Computed values

Li10Ti2Si3O15 (Cmc21) by r2SCAN meta-GGA → total magnetic moment per atom 0.00 μ_B/atom
CaSn2F6 (P-1) by r2SCAN+rVV10 → mean atomic volume 16.0 A^3/atom [experimental value: volume 16.73 Å³/atom (diffraction)]
Ge4Te3I2 (P-3m1) by r2SCAN+rVV10 → total magnetic moment per atom 0.00 μ_B/atom
Sn2P2S6 (Pc) by r2SCAN+rVV10 → mean atomic volume 23.4 A^3/atom [experimental value: volume 22.86 Å³/atom (diffraction)]
ScMo2C3 (P63/mmc) by r2SCAN meta-GGA → ΔHf -0.35 eV per atom
RbAs4O6Br (P6/mmm) by r2SCAN+rVV10 → mean atomic volume 18.0 A^3/atom
LiBa2CuP2 (Pnma) by HSE06 hybrid DFT → calculated band gap 0.92 eV
Y2RhAg (P4/mmm) by PBEsol with the coupling to phonons → γ 7.88 mJ/(mol K²)
Li2MgIn3 (Pmma) by r2SCAN meta-GGA → ΔHf -0.26 eV per atom
CsOH (P3m1) by r2SCAN meta-GGA → mean atomic volume 22.1 A^3/atom
Bi2SnTe4 (R-3m) by optB86b-vdW → ΔHf -0.26 eV per atom [experimental value: formation enthalpy -170.5 kJ/mol (298 K, EMF)]
melilite-type La2Be2GeO7 by HSE06 hybrid DFT → calculated band gap 5.95 eV
SrRhSn2 (Cmcm) by r2SCAN meta-GGA → solar absorptance of a flat surface 47 %, localised surface plasmon Q factor (−ε1/ε2) for 633 nm light 0.00, R at 633 nm 41 %, daylight transmittance at a film thickness of 10 nm 40 %
Mg3ZnO4 (I4/mmm), gap: HSE06, wavelength: 589, thickness: 500 by r2SCAN with independent particles and HSE06's gap, at 589 nm → sub-direct-gap refractive index n(589 nm) 1.81, refractive-index anisotropy Δn at 589 nm (when below the direct energy gap) 0.015
YZr2S4 (C2/m) by r2SCAN meta-GGA → width of the transparency window above the lowest plasmon 0.00 eV, width of the photon-energy interval showing hyperbolic behaviour 0.76 eV, chroma in the L*a*b* color space 29, CIELAB L* 64, a* (redness/greenness) 7, CIELAB yellow-blue coordinate b* 28
TlSbPo2 (R-3m) by r2SCAN+rVV10 → ΔHf -0.13 eV per atom